First-principles data

crystal	space group	theory	remark	result	experiment
orthorhombic PdSe2Tl2	Pbam	r²SCAN+rVV10	-	ρ_calc 8.82 g/cm3; energy relative to competing phases -4 meV per atom; cohesive energy Ec 3.34 eV atom⁻¹	-
monoclinic Ca2CrO6Os	P2_1/m	r²SCAN+U	-	calculated band gap 0.81 eV	-
monoclinic CoCuF6	P2/c	r²SCAN+U	-	atomic volume 11.5 Å³ per atom	-
RbMnBe3As3	P4mm	r²SCAN+rVV10	-	calculated band gap 0.19 eV	-
triclinic CaNa4O3	P-1	HSE06	-	calculated minimum direct band gap 3.69 eV	-
Cs2NaCeF6	P-3m1	r²SCAN+U	-	atomic volume 20.2 Å³ per atom	-
Sm2Mo2O7	I41/a	r²SCAN+U	-	ρ_calc 7.08 g/cm3; energy relative to competing phases -23 meV per atom	-
MnFeSi2	P21	r²SCAN	-	calculated band gap 0.00 eV	-
orthorhombic Ge6PdY2	Amm2	r²SCAN	-	magnetization M 0.00 Bohr magnetons per atom	-
Mg4Mn2SiO8	I4/mmm	a study of an altermagnet's splitting in HSE06 (with r²SCAN+U's k-mesh correction)	from a coarse k-mesh	average altermagnetic spin splitting (HSE06) 0.121 eV	-
Sc2Co3Si5	C2/c	r²SCAN	the magnetic order is undecided	largest local moment 0.49 μB; spontaneous magnetization 0.00 T; modulus of the electron spin polarization P(EF) 0.0 %; min(E_non-FM) − EFM -3 meV per magnetic atom	-
triclinic CuF6Ni	P-1	r²SCAN+U	-	calculated band gap 0.61 eV	-
Mg2Ag3	P2/m	r²SCAN	-	formation energy from the elements -0.14 eV atom⁻¹	-
hexagonal K4P3TlZn	P-6	r²SCAN	-	atomic volume 31.0 Å³ per atom	-
α-Sr2VO4	I4/mmm	HSE06	-	largest local moment 0.78 μB; spontaneous magnetization 0.13 T; min(E_non-FM) − EFM 6 meV per magnetic atom	-
tetragonal CrF6LiNi	P4_2nm	PBE	-	formation energy from the elements -2.42 eV atom⁻¹	-
triclinic AlMoO4	P-1	r²SCAN	-	atomic volume 9.8 Å³ per atom	-
tetragonal BIr2PtTm	P4/mmm	PBE	-	atomic volume 15.1 Å³ per atom	-
triclinic B7HfTa2	P-1	r²SCAN	-	calculated band gap 0.00 eV	-
Na3Mn2SbO6	C2/m	r²SCAN	-	calculated band gap 1.23 eV	-
tetragonal Ca5Ir3N10Sr2	P4mm	r²SCAN	-	magnetization M 0.05 Bohr magnetons per atom	-
Sr2Cu3O5	Cmmm	r²SCAN+rVV10	-	atomic volume 13.0 Å³ per atom	-
MoO3-II	P2_1/m	r²SCANh	-	atomic volume 12.9 Å³ per atom	MoO3 (Pnma): volume = 12.68 Å³/atom (diffraction)
orthorhombic CsH2Na	Cmcm	r²SCAN	-	rigidity modulus 8 GPa; Young's modulus E 20 GPa	-